| crystal | symmetry | case | experimental value | theory | volume [Å³/atom] |
|---|---|---|---|---|---|
| GaBP2 | P-4m2 | +0.5% uniaxial strain along [001] | - | WC | 15.8 |
| V6CO2 | P-31m | - | - | PBEsol | 10.4 |
| CaSiO2S | P4mm | - | - | r2SCAN | 13.4 |
| Al4Cu2Rh | Cmmm | - | - | PET-OMAD-S (machine-learned potential) | 14.2 |
| post-aragonite SrCO3 | - | - | SrCO3 (Pnma): volume = 12.95 Å³/atom (diffraction) | HSE06 | 11.9 |
| CuLi4NBrCl | Imm2 | - | - | r²SCAN+D3(BJ) | 15.9 |
| PbLa2SnO6 | R3 | - | - | B1WC | 15.8 |
| zinc-blende CdTe | F-43m | - | volume = 34.01 Å³/atom (diffraction) | r2SCAN | 35.2 |
| AgNi5 | P4/mmm | - | - | OFR2 | 11.5 |
| HgCs2I | Cmcm | - | - | HSE06 | 59.2 |
| SnCa3Se4 | P4/mmm | - | - | CHGNet 0.3.0 (machine-learned potential) | 27.0 |
| SnCaTe2 | C2/m | - | - | r²SCANh+SOC | 32.5 |